Calculated properties

We ran r2SCAN+D3(BJ) on a sheet of In3Ga5Se8 (+2% biaxial strain in its plane) and found that its hole conductivity effective mass (directional harmonic mean) is 2.677 mₑ.

When ScInAl2O6 (#164) is calculated with PBE, the hole conductivity effective mass (directional harmonic mean) is 1.598 mₑ, the isotropic shear modulus μ (Hill approximation) is 94.21 GPa, the Hill Young's modulus EH is 242.2 GPa, the elastic stiffness constant C11 is 294.3 GPa and the elastic stiffness constant C12 is 135.7 GPa.

We ran PBE on a sheet of InSe (remark: doubtful) and found that its hole conductivity effective mass (directional harmonic mean) is 3.642 mₑ.

We ran PBE on CuAsF4 (#166) (on the lattice of CuSbF4) (remark: doubtful) and found that its hole conductivity effective mass (directional harmonic mean) is 7.287 mₑ.

We ran LDA on GeBi3SbTe7 (#156) (+1.2% uniaxial strain along [11-20]) (remark: doubtful: the gap is so narrow that the bands may be inverted) and found that its hole conductivity effective mass (directional harmonic mean) is 0.056 mₑ.

When In2SiGeO7 (Cm) (-1.6% uniaxial strain along [001]) is calculated with PBE (remark: doubtful), the hole conductivity effective mass (directional harmonic mean) is 2.187 mₑ.

We ran PBE+D3(BJ) on VI2 (P-3m1) and found that its hole conductivity effective mass (directional harmonic mean) is 1.549 mₑ, its isotropic shear modulus μ (Hill approximation) is 13.40 GPa, its Hill Young's modulus EH is 33.62 GPa, its elastic stiffness constant C11 is 63.84 GPa, its elastic stiffness constant C12 is 17.10 GPa and its elastic stiffness constant C13 is 10.33 GPa.

When Y2GeSiO7 (#12) (-3% uniaxial strain along [100]) is calculated with r2SCAN (remark: doubtful), the hole conductivity effective mass (directional harmonic mean) is 3.443 mₑ.

We ran PBE on Sc2LaAlO6 (#146) (at 9 GPa) and found that its hole conductivity effective mass (directional harmonic mean) is 1.934 mₑ.

We ran r2SCAN on Cs2LiLaF6 (#225) (remark: doubtful) and found that its hole conductivity effective mass (directional harmonic mean) is 3.300 mₑ.

We ran rev-vdW-DF2 on Mo4SSe7 (#6) (+2.4% uniaxial strain along [100]) and found that its hole conductivity effective mass (directional harmonic mean) is 0.894 mₑ, its strain energy per atom is 5.757 meV/atom and its σ (uniaxial, tension positive) is 3.643 GPa.

When Zn2Sc2S5 (#164) is calculated with PBE+D3(BJ), the hole conductivity effective mass (directional harmonic mean) is 1.037 mₑ, the isotropic shear modulus μ (Hill approximation) is 31.29 GPa, the Hill Young's modulus EH is 79.15 GPa, the elastic stiffness constant C11 is 135.3 GPa and the elastic stiffness constant C12 is 41.14 GPa.

When HfSi3C4 (P3m1) (at 5 GPa) is calculated with r2SCAN, the hole conductivity effective mass (directional harmonic mean) is 2.335 mₑ.

When rutile SnO2 (P42/mnm) (+0.8% biaxial strain in the (001) plane) is calculated with revTPSS, the hole conductivity effective mass (directional harmonic mean) is 1.392 mₑ, the strain energy per atom is 1.264 meV/atom and the direction-averaged in-plane stress σip (positive for tension) is 2.268 GPa.

When titanium orthosilicate (TiSiO4) (#3) (+4.5% shear strain between [100] and [001]) is calculated with r2SCAN (remark: doubtful), the hole conductivity effective mass (directional harmonic mean) is 2.579 mₑ.

When Lu2InGaO6 (#187) is calculated with PBEsol, the hole conductivity effective mass (directional harmonic mean) is 1.118 mₑ, the isotropic shear modulus μ (Hill approximation) is 68.57 GPa, the Hill Young's modulus EH is 181.8 GPa, the elastic stiffness constant C11 is 265.6 GPa, the elastic stiffness constant C12 is 140.4 GPa and the elastic stiffness constant C13 is 130.7 GPa.

When W2MoO9 (#65) (+0.75% uniaxial strain along [001]) is calculated with PBEsol (remark: doubtful: the gap is so narrow that the bands may be inverted), the hole conductivity effective mass (directional harmonic mean) is 1.866 mₑ.

We ran PBE on hafnium zirconate (HfZrO4) (#11) (-1.5% biaxial strain in the (010) plane) (remark: doubtful: the differences between the cells may be largely numerical noise or rounding) and found that its hole conductivity effective mass (directional harmonic mean) is 1.647 mₑ.

Measurements on unstrained CrSi2 (C40, P6222) find a hole mass of 5 m_e (density-of-states, approximate). We ran LDA on hexagonal chromium disilicide (-2.4% uniaxial strain along [0001]) (remark: doubtful: the gap is so narrow that the bands may be inverted) and found that its hole conductivity effective mass (directional harmonic mean) is 1.032 mₑ.

When ZrSn3S8 (R-3m) (+1.5% biaxial strain in the (0001) plane) is calculated with r2SCAN, the hole conductivity effective mass (directional harmonic mean) is 1.020 mₑ, the strain energy per atom is 3.313 meV/atom and the direction-averaged in-plane stress σip (positive for tension) is 1.437 GPa.

We ran PBEsol on beta-Ge3N4 (P63/m) and found that its hole conductivity effective mass (directional harmonic mean) is 6.668 mₑ.

When Li2TaNbO6 (#146) (at 10 GPa) is calculated with PBE, the hole conductivity effective mass (directional harmonic mean) is 1.671 mₑ.

We ran PBEsol on CdB2ZrO6 (#148) (+1% biaxial strain in the (0001) plane) and found that its hole conductivity effective mass (directional harmonic mean) is 1.166 mₑ, its strain energy per atom is 1.695 meV/atom and its direction-averaged in-plane stress σip (positive for tension) is 2.580 GPa.

When unstrained MoS2 (2H, P63/mmc) is measured, the hole mass is 0.8 m_e (in the basal plane, 20 K, ARPES). We ran non-SCC DFTB+LJ (tight binding) on 3R-MoS2 (R3m) (-1% biaxial strain in the (0001) plane) and found that its hole conductivity effective mass (directional harmonic mean) is 0.707 mₑ.